First-principles data

Calculations on IrAl$_6$Si$_2$ (space group P$\bar{6}$2m, No. 189) with PBEsol (remark: without LO-TO splitting) yield an ω$_{max}$(Γ) of 374 cm^-1. Calculations on SnGe$_3$S$_2$Se$_2$ (space group R3m, No. 160) with PBEsol (remark: without LO-TO splitting) yield an ω$_{max}$(Γ) of 249 cm^-1. With HSE06+D3, we obtain for PdSe$_2$Br$_6$ (space group P$\bar{1}$, No. 2) (pressure: 3 GPa) (remark: doubtful: it relaxed to a cell whose proportions differ from the given one's by over 8%; without LO-TO splitting) an ω$_{max}$(Γ) of 303 cm^-1. With r2SCAN, we obtain for Ba2CaB2Se4O2 (space group P-1) (remark: without LO-TO splitting) an ω$_{max}$(Γ) of 1346 cm^-1. Calculations on KCdP (space group P4/nmm) with r2SCAN (remark: without LO-TO splitting) yield an ω$_{max}$(Γ) of 254 cm^-1. With r2SCAN, we obtain for Pb$_3$Ge$_2$Si (space group P3m1, No. 156) (remark: without LO-TO splitting) an ω$_{max}$(Γ) of 290 cm^-1. Calculations on Al$_4$N$_3$Sb (space group P3m1, No. 156) (pressure: 3 GPa) with PET-OMAD-S (machine-learned potential) (remark: without LO-TO splitting) yield an ω$_{max}$(Γ) of 761 cm^-1. With r²SCAN+rVV10, we obtain for MgWS$_4$ (space group C2/c, No. 15) (remark: without LO-TO splitting) an ω$_{max}$(Γ) of 485 cm^-1. Calculations on HgBe$_3$Se$_4$ (space group P$\bar{4}$3m, No. 215) with PET-OMat-S (machine-learned potential) (remark: without LO-TO splitting) yield an ω$_{max}$(Γ) of 495 cm^-1. With r2SCAN, we obtain for LaGe$_2$TaO$_8$ (space group I$\bar{4}$m2, No. 119) (remark: without LO-TO splitting) an ω$_{max}$(Γ) of 891 cm^-1. With PBEsol, we obtain for Zn3SSeTe (space group Cm) (remark: without LO-TO splitting) an ω$_{max}$(Γ) of 303 cm^-1. With PBEsol, we obtain for Ti$_4$ZrN$_4$ (space group I4/m, No. 87) (-3% biaxial strain parallel to (001)) (remark: without LO-TO splitting) an ω$_{max}$(Γ) of 663 cm^-1. Calculations on KRbSe (space group F$\bar{4}$3m, No. 216) with PBEsol (remark: without LO-TO splitting) yield an ω$_{max}$(Γ) of 111 cm^-1. Calculations on Rh$_5$Zn (space group P4/mmm, No. 123) (+2.4% biaxial (001) strain at constant perpendicular cell length) with HSE06 (remark: without LO-TO splitting) yield an ω$_{max}$(Γ) of 214 cm^-1. With HSE06, we obtain for SrLa$_2$AlN (space group P4/mmm, No. 123) (remark: without LO-TO splitting) an ω$_{max}$(Γ) of 310 cm^-1. Calculations on AlB$_3$N$_3$Sb (space group R3m, No. 160) (keeping the AlB$_3$N$_3$As lattice) with r2SCAN (remark: without LO-TO splitting) yield an ω$_{max}$(Γ) of 1284 cm^-1. With HSE03, we obtain for Ti$_4$RuAg (space group P4/mmm, No. 123) (remark: without LO-TO splitting) an ω$_{max}$(Γ) of 347 cm^-1. With HSE06, we obtain for h-TiAl$_2$ (sheared by +2.25% between the [100] and [001] axes) (remark: without LO-TO splitting) an ω$_{max}$(Γ) of 365 cm^-1. Calculations on hexagonal ZnSe (-3% biaxial strain parallel to (10$\bar{1}$0)) with PBEsol+D3(BJ) (remark: without LO-TO splitting) yield an ω$_{max}$(Γ) of 246 cm^-1. As measured, unstrained ZnSe (zinc blende, F-43m) has a highest zone-centre phonon of 205 cm⁻¹ (powder, 300 K, Raman scattering). Calculations on Mg2Al2S3Te2 (space group P-3m1) (at 3 GPa) with HSE06+D3 (remark: without LO-TO splitting) yield an ω$_{max}$(Γ) of 596 cm^-1. Calculations on VIr$_3$ (space group P6$_3$/mmc, No. 194) with HSE06 (remark: without LO-TO splitting) yield an ω$_{max}$(Γ) of 235 cm^-1. Calculations on Cd2HgZn3Te6 (space group P3m1) with PET-OMat-S (machine-learned potential) (remark: without LO-TO splitting) yield an ω$_{max}$(Γ) of 179 cm^-1. With r2SCAN, we obtain for Rb2InGaH4 (space group Amm2) (on the lattice of K2InGaH4) (remark: without LO-TO splitting) an ω$_{max}$(Γ) of 1667 cm^-1. Calculations on 3R-AgAlO$_2$ (+0.8% biaxial strain parallel to (10$\bar{1}$0)) with r2SCAN (remark: without LO-TO splitting) yield an ω$_{max}$(Γ) of 697 cm^-1. In experiments on unstrained AgAlO2 (3-layer polytype, R-3m), the highest zone-centre phonon is 711 cm⁻¹ (powder, Raman).